According to HSE, Hg6(PF6)Te4F3 [R3] has a theoretical energy gap of 3.60 eV. According to r²SCAN, Ca8Sb4H2O [I4/mmm] has a theoretical energy gap of 1.14 eV. At the r²SCAN level, YCdSi [P-6m2] (wavelength: 633, thickness: 10) shows a CIE 1976 a,b chroma of 6, a solar absorption efficiency of a flat surface of 52 %, a daylight transmittance at a film thickness of 10 nm of 25 %, a spectral bandwidth of optical hyperbolicity of 0.00 eV and a ΔR between polarizations at 633 nm of 4 points. At the an optimally tuned hybrid (PBE-based, with a spin-orbit correction) level, CuGa2Si2As5 [C2] shows a theoretical lowest direct band gap minus fundamental band gap from the optimally tuned hybrid of 0.00 eV. According to DD-r2SCANH with spin-orbit coupling, chalcopyrite silver aluminium sulfide has a theoretical energy gap of 3.76 eV. When AgAlS2 (I-42d) is measured, the band gap is 3.13 eV (single crystal, room-temperature gap). According to r²SCAN, Ac2Hf3O9 [Pmma] has an atomic volume of 14.8 Å³/atom. At the r2SCAN+rVV10 level, KAlH2F2 [P4/mbm] shows an atomic volume of 12.3 Å³/atom. According to r2SCAN+rVV10, Cs2Sn2O3 [Pm-3m] has a conduction-band effective mass of 1.21 m_0. According to r2SCAN, of the electrons alone, Cs5CuI4 [P4/m] has a double refraction of 0.056 and a refraction index of 1.907. At the r2SCAN+rVV10 level, TiNb2Cd [P4mm] shows an atomic volume of 18.1 Å³/atom. At the GGA-PBEsol level, Sr2RhGe [P4/nmm] shows an electron-phonon-coupling-weighted log-average phonon energy of 10.6 meV and a λ⟨ω²⟩ of 31 meV². At the r²SCAN level, Na2BeSi2O6 [I-42m] shows a ΔH_f of -2.75 eV/atom. At the r²SCAN level, Zn2InO2(BO3) [Pbam] shows a magnetic moment of 0.00 μB/atom. At the r²SCAN level, CaZn2SiH2 [P-3m1] shows a magnetic moment of 0.00 μB/atom. According to r2SCAN, with a core hole, Pt5Sn2Bi4 [R-3m] (element: Pt) has a mean Pt 4f7/2 core-level binding energy from core-hole calculations of 71.78 eV and a largest Pt 4f7/2 core-level shift between any two sites of 0.48 eV. At the r²SCAN level, Cs2Nb3Sn5Br [P-6m2] (remark: the magnetic order is undecided) shows a maximum on-site magnetic moment of 0.11 μ_B, a magnetisation μ_0M of 0.02 T, a Fermi-level spin polarization magnitude of 2 % and a magnetic energy difference ΔE = E_other − E_FM (lowest-energy other order) of 3 meV per magnetic atom. At the r2SCAN+rVV10 level, KBeBr3 [Immm] shows a density of 3.30 g cm⁻³, an E_hull (compound itself excluded from the hull) of 20 meV per atom and a cohesion energy of 3.34 eV/atom. According to r²SCAN, HoMgAu [P-62m] (remark: 4f moments left out) has a magnetic moment of 0.00 μB/atom. According to r2SCAN+rVV10, CaTaO2N (calcium tantalum oxynitride) [P212121] has a magnetic moment of 0.00 μB/atom. According to Boltzmann equation in PET-MAD, on a structure that the potential relaxed and DFT didn't, K3RhF6 [R-3] (temperature: 300) has an average κ_L at room temperature (MLIP, BTE) of 1.19 W/(m·K), a largest eigenvalue of the κ_l tensor at room temperature (MLIP + BTE) of 1.25 W/(m·K), a lattice thermal conductivity along the least conductive direction at room temperature (BTE, machine-learned potential) of 1.09 W/(m·K), a ratio of maximum to minimum directional lattice thermal conductivity at room temperature from the Boltzmann transport equation with a machine learning interatomic potential of 1.15, a mean phonon thermal conductivity κ_ph at room temperature for isotopically pure material (Boltzmann transport, machine-learned force field) of 1.19 W/(m·K) and a MLIP-BTE average phonon linewidth normalized by frequency at room temperature of 5.9 %. According to r2SCAN+rVV10, BaRhH2 [P3121] has a ΔH_f of -0.42 eV/atom. According to r²SCAN, YbPb [P4/mmm] has a ΔH_f of -0.64 eV/atom. When it is measured, the formation enthalpy is -130 kJ/mol (300 K, direct synthesis calorimetry). At the r2SCAN+rVV10 level, CsTaS3 [Cmc21] shows a density of 4.89 g cm⁻³, an E_hull (compound itself excluded from the hull) of -47 meV per atom and a cohesion energy of 5.04 eV/atom. At the r²SCAN level, Nb2MoCN2 [Amm2] shows a magnetic moment of 0.00 μB/atom. According to r2SCAN+rVV10, Cs2Cd2BiSb [Pmm2] has a density of 5.55 g cm⁻³, an E_hull (compound itself excluded from the hull) of 28 meV per atom and a cohesion energy of 2.06 eV/atom. At the r²SCAN level, CsAc2CuTeS3 [Cmcm] shows a magnetic moment of 0.00 μB/atom. According to RPBE, WCoB [Pnma] (compare: mixture) has a V_RPBE of 10.43 Å³/atom and a RPBE enthalpy of formation ΔH_f at 0 K of -0.411 eV/atom. In experiments on it, the volume is 10.20 Å³/atom (diffraction). According to r2SCAN+rVV10, Rb3GeS3 [C2/m] has a density of 3.30 g cm⁻³, an E_hull (compound itself excluded from the hull) of -20 meV per atom and a cohesion energy of 3.48 eV/atom. At the r2SCAN+rVV10 level, RbInSiO4 [Pna21] shows a density of 4.20 g cm⁻³, an E_hull (compound itself excluded from the hull) of 63 meV per atom and a cohesion energy of 5.21 eV/atom. According to HSE, LiO2 (lithium superoxide) [I4/mmm] has a theoretical min. direct gap of 0.91 eV. At the r²SCAN level, URuGa2 [Cmcm] shows a density of 11.05 g cm⁻³, an E_hull (compound itself excluded from the hull) of -12 meV per atom, a cohesion energy of 4.83 eV/atom and a DOS at the Fermi level of 0.45 per eV per atom. According to optB86b-vdW, Sn2OS [P4/nmm] has a density of 5.36 g cm⁻³ and an E_hull (compound itself excluded from the hull) of 57 meV per atom.